Calculated properties

PBEsol gives Zn₃Cu₂Li₁₉Si₈ [P-4] a V/N of 13.2 Å3/atom.

Meep, on r2SCAN with the gap of HSE06 predicts that monoclinic neodymium dititanate [P2₁] has a WGP extinction ratio at 193 nm of 40.5 dB and a wire-grid polarizer transmittance at 193 nm of 26 %.

BSE on r2SCAN gives NF3 [R3m] a linear dichroism at the F 1s absorption edge of 2.94 Mb and a Bethe-Salpeter exciton binding energy Eb of the first F 1s absorption peak of 8.8 eV.

r2SCAN predicts that Pt₂Pd₃K₄Cs₆C₁₀ [Cm] has a bulk modulus B0 of 34 GPa.

r2SCAN predicts that PdLiH₃ [R-3c] has a magnetic moment of 0.00 Bohr magnetons per atom.

r2SCAN+rVV10 gives AlTeBr [Pnnm] a bulk modulus B0 of 19 GPa.

HSE06 predicts that InLuCa₂Te₄ [Cmmm] has a calculated band gap Eg of 1.19 eV.

r2SCAN+D4 predicts that PaGeTe [P4/nmm] has a formation energy of -0.79 eV per atom.

r2SCAN gives GaInS₃ [Cc] (spin polarization neglected) a formation energy of -0.80 eV per atom.

r2SCAN+rVV10 predicts that Bi₃PbSb₆ [R3m] has a ρ of 8.01 g cm⁻³, an energy above the lowest-energy combination of other phases of 31 meV/atom, a cohesive energy Ec of 2.74 eV per atom and a Fermi-level density of states of 0.35 per eV per atom.

r2SCAN predicts that Sn₄In₄Ca [I4/mmm] has a V/N of 27.1 Å3/atom.

HSE06 gives Ge₅P₆ [C2/m] a calculated band gap Eg of 1.59 eV.

r2SCAN+rVV10 predicts that MoSeS [P-3m1] has a calculated band gap Eg of 0.65 eV. In the lab, MoSeS (P3m1) shows an optical gap of 1.68 eV (film, 1 layer, photoluminescence).

HSE06 gives CrGaO₃ [R3c] a calculated band gap Eg of 4.43 eV.

Eliashberg theory (on r2SCAN's linear response, with PBEsol's spin-orbit correction) gives Zr3Ni2CuSn3 [P3m1] (spin-orbit: if heavy) a r2SCAN-based isotropic Migdal–Eliashberg critical temperature corrected for spin-orbit interaction where applicable of 0.0 K, an anisotropic Eliashberg Tc (r2SCAN, with any spin-orbit correction) of 0.0 K, an EPC constant λ (r2SCAN, SOC-corrected where applicable) of 0.20, a logarithmic average phonon frequency ω_log in r2SCAN, including any spin-orbit correction of 18.7 meV, a r2SCAN electronic specific heat coefficient γ, including any spin-orbit correction of 8.02 mJ/(mol K²) and a λ × mean-squared phonon energy of 84 meV².

r2SCAN+U predicts that 2H-BaCoO3 [P63/mmc] (remark: the magnetic order is undecided) has a magnetic moment of 0.20 Bohr magnetons per atom.

r2SCAN gives CdPd₅S [P4/mmm] a principal plasma energy ratio ħω_p,mid/ħω_p,max of 0.90, a solar absorptance of a flat surface of 38 %, a light transmittance τv of a layer of thickness 10 nm under daylight illumination of 24 %, a plasmonic quality factor −ε1/ε2 at 633 nm of 0.37, a R(633 nm) of 62 % and a ΔR between polarizations at 633 nm of 5 points.

r2SCAN, from the optical spectrum predicts that Li3BC2 [C2/m] has a plasma frequency of the Drude term of 5.26 eV.

Boltzmann equation in r2SCAN, with B's mass set to 28.1 gives zircon-type tantalum borate (temperature: 300, mass of: B, mass: 28.1) an average lattice thermal conductivity at 300 K (BTE, r2SCAN) with the atomic mass of one element changed of 39.88 W/m-K, a lattice thermal conductivity along the most conductive direction at 300 K (BTE, r2SCAN, atomic mass of one element changed) of 44.61 W/m-K, a κ_lat along the lowest-conductivity axis (T = 300 K, BTE, r²SCAN, mass of one atomic species changed) of 37.52 W/m-K, a ratio of maximum to minimum directional lattice thermal conductivity at 300 K from the Boltzmann transport equation with r2SCAN and an altered atomic mass for one element of 1.19, a r2SCAN BTE isotope-pure κph at T = 300 K, averaged over directions, with one element assigned a different mass of 40.13 W/m-K and a mean relative phonon linewidth at 300 K (BTE, r2SCAN, one element's mass changed) of 0.66 %.

r2SCAN+rVV10 gives Sn₂Zn₂Sb₃P [C2] a ρ of 5.54 g cm⁻³, an energy above the lowest-energy combination of other phases of 21 meV/atom and a cohesive energy Ec of 2.89 eV per atom.

PET-OMATPES, in a cluster expansion on structures that the potential relaxed and DFT didn't predicts that Al₂GaNi₂ [P3m1] (pair: Al Ga) has a chemical ordering energy from a cluster expansion fitted to a machine-learning potential of 7 meV/atom.

HSE06 gives TaTiLuO₆ [P2₁/c] a formation energy of -3.30 eV per atom.

rev-vdW-DF2 gives La₂O₂Te₅ [Cmcm] a magnetic moment of 0.00 Bohr magnetons per atom.

r2SCAN predicts that WLiN₂ [P6₃/mmc] has a formation energy of -0.69 eV per atom.